First-principles data

Crystal & Space group & System & Functional & Remark & Result & observed \\
\hline
CoNiGa2 & P4/mmm & periodic 1/1 multilayer & mBEEF & - & density of states within about 0.4 eV of the Fermi level 0.436 states/eV per atom & - \\
NbAs & I41md & - & hybrid DFT (HSE06) & - & bulk modulus 182 GPa & bulk modulus = 179.6 GPa (tetragonal, powder, 300 K, high-pressure XRD) \\
NiPtO4 & P-3m1 & 1 + 1 superlattice & DFT (r2SCAN) & - & computed band gap 0.6 eV & - \\
TaMo2 & Fd-3m & - & EAM (force field) & - & volume 17 Å³/atom & - \\
KO & Cmce & - & mBEEF & - & median energy of the optical transitions 9.769 eV & - \\
Sr2BiBr & R-3m & - & PET-OMat-S (machine-learned potential) & - & shear modulus (Hill average) 10.27 GPa; Young's modulus (Hill average) 26.19 GPa; elastic constant C11 40.32 GPa; elastic constant C12 15.11 GPa; elastic constant C13 11.92 GPa; elastic constant C33 23.34 GPa & - \\
Zr2WSiGe & P2/m & periodic 4/4 multilayer & DFT (r2SCAN) & - & volume 17 Å³/atom & - \\
FePtNiCu & I-4m2 & - & MS1 & - & computed band gap 0.0 eV & - \\
RbAuC2 & P42/mmc & - & hybrid DFT (HSE06) & - & volume 28 Å³/atom & - \\
Mn2Pd4SiGe & C2/m & 2 + 2 superlattice & DFT (r2SCAN) & - & density of states within about 0.4 eV of the Fermi level 0.328 states/eV per atom; spin polarisation near the Fermi level -7.10 %; largest spin moment on one atom 4.075 μB & - \\
Ca2ZrSiO6 & P4/mmm & periodic 1/1 multilayer & rigid-ion Morse (force field) & - & bulk modulus 196 GPa & - \\
La2CoPdGe4Si2 & P4mm & periodic 2/2 multilayer & DFT (r2SCAN) & - & computed band gap 0.0 eV & - \\
HfZrTiAlN & Amm2 & periodic 1/1 multilayer & HISS & - & computed band gap 0.0 eV & - \\
Ag2AlGaS4 & P3m1 & periodic 2/2 multilayer & DFT (LDA) & - & computed band gap 0.8 eV & - \\
ScNbO4 & P21212 & - & SevenNet-0 (machine-learned potential) & - & highest zone-centre vibration of the computed cell 767.4 cm⁻¹ & - \\
Tl2Ag2SeS & P4mm & periodic 1/1 multilayer & DFT (LDA) & doubtful: the gap is so narrow that the bands may be inverted & mean electron mass 0.14 m_e & - \\
cubic perovskite KTaO3 & - & - & DFT-PBEsol & doubtful & hole mass (harmonic mean over directions) 1.457 m_e & - \\
LaRhBN & P4/nmm & - & TM & - & volume 14 Å³/atom & - \\
CaUSi4 & Pmma & 2 + 2 superlattice & DFT (r2SCAN) & not the ground state; doubtful: it relaxed to a cell whose proportions differ from the given one's by over 8% & energy of formation -0.4 eV/atom & - \\
Mn2Co4SiGe & P4/mmm & periodic 1/1 multilayer & DFT (LDA) & - & bulk modulus 255 GPa & - \\
PtPdFe3 & I4mm & - & DFT-PBEsol & - & density of states within about 0.4 eV of the Fermi level 0.954 states/eV per atom; spin polarisation near the Fermi level -13.25 %; largest spin moment on one atom 2.828 μB & - \\
TaVIr2 & P4/mmm & periodic 4/4 multilayer & SOGGA & - & computed band gap 0.0 eV & - \\
Nb2Al3Pt3 & Pmmm & periodic 1/1 multilayer & PET-MAD-S 1.6 (machine-learned potential) & - & energy of formation -0.7 eV/atom & - \\
Fe3CoPdPt & P2/m & periodic 2/2 multilayer & DFT-PBEsol & - & volume 13 Å³/atom & - \\
CdHgSe2 & P4/nmm & 2 + 2 superlattice & CHGNet 0.3.0 (machine-learned potential) & - & volume 25 Å³/atom & - \\
MgRu2CoC & P4/mmm & - & BLYP & - & energy of formation -0.1 eV/atom & - \\
Ta2CoAgCu4 & P21/m & periodic 2/2 multilayer & EAM (force field) & - & shear modulus (Hill average) 47.23 GPa; Young's modulus (Hill average) 127.3 GPa; Poisson's ratio (Hill average) 0.348; longitudinal speed of sound in a polycrystal 4.135 km/s; transverse speed of sound in a polycrystal 1.998 km/s; elastic Debye temperature 279.2 K & - \\
HfZrGa2Sn4 & Cmmm & periodic 1/1 multilayer & DFT (r2SCAN) & doubtful: differences from other cells or methods may come from unequal k-meshes, smearings or other settings & density of states within about 0.4 eV of the Fermi level 0.565 states/eV per atom & - \\
PbTlSeBr & R3m & - & rev-vdW-DF2 & - & volume 33 Å³/atom & - \\
Sr2MnZnO2Se2 & P3m1 & - & DFT (r2SCAN) & doubtful: two programs disagree under PBEsol & onset of strong absorption (10 per μm) 3.731 eV & - \\
Hf2Zr2MnFe3 & P4mm & periodic 2/2 multilayer & HISS & doubtful: the cell isn't fully relaxed & computed band gap 0.0 eV & - \\
TaMoS3Se & Pmc21 & - & r2SCAN+rVV10 & - & lattice constant a 3.294 Å; lattice constant b 5.711 Å; lattice constant c 12.49 Å; density 6.388 g/cm³; mean distance to the nearest neighbour 2.445 Å; mean distance from Mo to its 6 nearest neighbours 2.462 Å & - \\